Simulation summary

In experiments on AgAlSe2 (I-42d), the volume is 23.83 Å³/atom (diffraction). r2SCANh gives chalcopyrite AgAlSe₂ a volume of 24.6 Å^3/atom.

a learned potential (on structures that it relaxed and DFT didn't) predicts that ScVO3 (Pnma) (ion: H, by: interstitial, directions: 3) has a MLFF-predicted migration energy Em for 3D diffusion of H_i of 0.87 eV.

r2SCAN meta-GGA gives a (10-11) slab of Sr₃Ga₅ intermetallic (No. 194) a γ_surf of 0.73 J/m².

r2SCAN meta-GGA gives Cu₂₄Al₅ intermetallic (No. 217) a ΔHf of -0.07 eV/atom.

DD-RSH-CAM with spin-orbit coupling gives the strontium gallium oxide SrGa₂O₄ (No. 14) a calculated minimum direct energy gap less the fundamental gap with the dielectric-dependent range-separated hybrid DD-RSH-CAM of 0.00 eV.

r2SCAN meta-GGA gives the iron arsenide Fe₂As (No. 129) a mass density of 7.39 g/cc, a decomposition energy ΔEd (compound minus competing phases) of 42 meV per atom, a cohesive energy Ec of 4.10 eV/atom and a DOS(EF) of 0.43 per eV per atom.

r2SCAN meta-GGA gives the (100) surface of ThTaN3 (Pnma) an ionization energy of 4.86 eV.

r2SCAN, against HSE06's band edges gives Zn on Ga's site in GaAl3N4 (Pm) an acceptor level above the VBM of 1.20 eV and a distance of the deepest charge transition level from the closer band edge of 1.20 eV.

r2SCAN meta-GGA gives a (021) slab of silver nickel palladium oxide AgNiPd₂O₆ (No. 65) a γ_surf of 1.15 J/m².

r2SCAN meta-GGA predicts that the rubidium copper tantalum sulfide Rb₂CuTaS₄ (No. 70) has a position of the hole polaron level relative to the valence band edge of 0.59 eV and a self-trapping energy of the hole polaron of 0.19 eV.

r2SCAN meta-GGA gives a dilute Ga dopant in titanium niobium carbide TiNb₅C₆ (No. 12) a solution enthalpy ΔH_sol of gallium of 2.71 eV, an enthalpy of solution of Ga at saturation of 2.74 eV and a Ga solute misfit volume ΔV of 0.9 Å3.

r2SCAN+U gives SmMn₂O₅ mullite a ΔHf of -2.65 eV/atom.

band alignment (HSE06, as a correction to r2SCAN+rVV10) gives the Bi₂Se₂S(0001) surface (No. 166) (against: InP) a ΔEc relative to InP (HSE06, most stable surface) of -0.93 eV, a HSE06 valence band offset (hole barrier) from InP at the most stable surface of 0.16 eV and a HSE06 min(CBO, VBO) vs. InP of -0.93 eV.

r2SCAN meta-GGA gives ThNi5Si3 (Cmcm) a net magnetic moment μ of 0.00 μB per atom.

HSE06 hybrid DFT predicts that Cu₂ZnSiSe₂S₂ (No. 5) has a calculated E_gap of 2.46 eV.

r2SCAN meta-GGA gives the barium iron nitride Ba₃FeN₃ (No. 176) a volume of 22.6 Å^3/atom.

r2SCAN meta-GGA predicts that a (001) slab of La₆Ir₃Zn intermetallic (No. 11) has a γ_surf of 0.63 J/m².

r2SCAN meta-GGA gives huntite-type YbAl₃(BO₃)₄ a bulk elastic modulus of 205 GPa.

r2SCAN+U gives a neutral vanadium vacancy in zinc vanadium oxide ZnV₃O₇ (No. 62) (V-rich) a formation energy of 5.52 eV.

r2SCAN meta-GGA gives the Ag₁₆Cd₈Si₇CS₃₂(110) surface (No. 8) a γ_surf of 0.26 J/m².

HSE06 hybrid DFT gives the zinc beryllium telluride ZnBe₂Te₃ (No. 9) a calculated E_gap of 2.74 eV.

r2SCAN+D4 predicts that the titanium telluride Ti₃Te₂ (No. 139) has a bulk elastic modulus of 45 GPa.

r2SCAN meta-GGA gives zabuyelite (Li2CO3) (C2/c) a position of the hole polaron level relative to the valence band edge of 2.66 eV and a self-trapping energy of the hole polaron of 1.132 eV.

r2SCAN meta-GGA gives the scandium indium sulfide Sc₂InS (No. 166) a bulk elastic modulus of 81 GPa.